intermetallic BaAgBi [P6_3/mmc], at p = 1 GPa | PBEsol | mean atomic volume: 31.3 A^3/atom; vs measured: BaAgBi (P63/mmc) at ambient pressure: volume 32.39 Å³/atom (diffraction)
ordered W0.25Mo0.75N [P-3m1], +4.5% (0001) biaxial strain | PW91 | electronic density of states near the Fermi level (within about 0.2 eV): 0.443 states/eV per atom
cubic GeTe | r2SCAN | calculated lowest direct bandgap: 0.187 eV
SrGa2TiO6 [R32] | PBEsol (remark: doubtful) | harmonic average of the effective mass of holes over crystal directions: 1.910 mₑ